Calculated properties

Ge2ZrNbO6 (Amm2) was studied in WC, where its calculated band gap equals 0.0 eV.
Within HSE06@PBE, SnHfSi2O8 (Imm2) (under biaxial strain of +1.6% in the (001) plane, other dimensions fixed) is found to have a calculated band gap of 4.6 eV.
GeSiO4 (Cmmm) was studied in DFT (PBEsol), where its calculated band gap equals 2.7 eV.
Within DFT (PBEsol), ReWMo2O12 (I4mm) (uniaxially strained by +2.4% along [001], zero transverse strain) is found to have a calculated band gap of 0.0 eV.
wurtzite InN ((0001) biaxial strain, ε = +1.5%) was studied in HSE06 hybrid DFT, where its calculated band gap equals 0.6 eV. As measured, unstrained InN (P63mc) has a band gap of 0.68 eV (300 K, direct).
alpha-Li3N ((10-10) biaxial strain, ε = +3%) was studied in GW (G0W0 from PBE), where its calculated band gap equals 1.6 eV. Experiment gives unstrained Li3N (P6/mmm) a band gap of 2.2 eV (300 K).
W2Mo2S3Te5 (Pm) (+0.75% axial strain in the [100] direction) was studied in HSE06@PBE, where its calculated band gap equals 1.1 eV.
Within HSEsol, Ga3P2Sb (I-4m2) (on the lattice of Ga3As2Sb) is found to have a calculated band gap of 0.9 eV. Measurements on Ga3P2Sb (alloy, F-43m) find a band gap of 1.65 eV (film).
Within mBJ, BC2N (P222_1) (-1% axial strain in the [001] direction) is found to have a calculated band gap of 3.2 eV. In the lab, unstrained BC2N (phase not stated) shows a band gap of 2.0 eV.
PbSi3C2Ge2 (P3m1) (at 12 GPa) was studied in r2SCAN meta-GGA, where its calculated band gap equals 0.0 eV.
Within HSE06@PBE, MgCdZnTe3 (P3m1) is found to have a calculated band gap of 1.9 eV.
Au5Cu3Sn8 (P2/m) (+2% axial strain in the [001] direction) was studied in DFT (PBE), where its calculated band gap equals 0.0 eV.
Na4SnS4 (P-42_1c) was studied in DFT-LDA, where its calculated band gap equals 2.0 eV. When Na4SnS4 (tetragonal, second modification) is measured, the band gap is 3.25 eV.
Within HSE06@PBE, SnSiO4 (P-3m1) is found to have a calculated band gap of 3.7 eV.
Within HSE06@PBE, CdZnW2O8 (P2) (+3% biaxial strain in the (010) plane) is found to have a calculated band gap of 4.7 eV.
CuBiBr2I2 (P2/m) (under 6 GPa pressure) was studied in PBE+D3(BJ), where its calculated band gap equals 0.5 eV.
CoSbH3 (Cmcm) was studied in rev-vdW-DF2, where its calculated band gap equals 0.0 eV.
cubic GeTe (Fm-3m) was studied in HSE03, where its calculated band gap equals 0.3 eV. Measurements on GeTe (amorphous) find an optical gap of 0.7 eV (298 K, Tauc gap).
Pt4GeSi3 (P2_1/m) (under 10 GPa pressure) was studied in DFT (PBEsol), where its calculated band gap equals 0.0 eV.
InGa3N4 (P-4m2) was studied in RPBE, where its calculated band gap equals 1.0 eV. As measured, In0.25Ga0.75N (alloy, wurtzite, P63mc) has a band gap of 2.71 eV (film, spectroscopic ellipsometry).
A sheet of MnBr2 was studied in PBEsol+U, where its calculated band gap equals 3.1 eV.
Ga2TeSe (P-3m1) ((0001) biaxial strain, ε = -2%) was studied in HSE06@PBE, where its calculated band gap equals 1.1 eV. Measurements on GaTe0.5Se0.5 (alloy, monoclinic, C2/m) find a band gap of 1.8 eV (nanostructure, photoluminescence).
Within HSEsol, Y2InGaO6 (P-6m2) is found to have a calculated band gap of 3.8 eV.
AuI (P6_3mc) was studied in DFT (PBE), where its calculated band gap equals 0.0 eV.
Within PBE+D3(BJ), HgZnO2 (P3m1) is found to have a calculated band gap of 0.0 eV.
beta-GaS (P6_3/mmc) ((0001) biaxial strain, ε = -0.75%) was studied in GW (G0W0 from PBE), where its calculated band gap equals 2.4 eV. When unstrained GaS (beta polytype, hexagonal, P63/mmc) is measured, the band gap is 2.53 eV (300 K, photomodulated reflectance).
Within DFT (PBE), B2 ZrRu (Pm-3m) (at 3 GPa) is found to have a calculated band gap of 0.0 eV.
zinc-blende AlP was studied in GW (G0W0 from PBE), where its calculated band gap equals 2.4 eV. In experiments on it, the band gap is 2.5 eV.
Within GW (G0W0 from PBE), HfSiO4 (F-43m) is found to have a calculated band gap of 7.1 eV. Experiment gives HfSiO4 (amorphous) a band gap of 6.0 eV.
CdMnSe2 (Cm) ((010) biaxial strain, ε = +1.6%) was studied in PBEsol0, where its calculated band gap equals 2.7 eV.
SrCl2 (Pnnm) (constrained to the CaCl2 lattice) was studied in DFT (PBEsol), where its calculated band gap equals 5.4 eV. In experiments on unstrained SrCl2 (Fm-3m), the band gap is 7.5 eV.
A 2D sheet of PbBi2Te4 was studied in WC, where its calculated band gap equals 0.9 eV.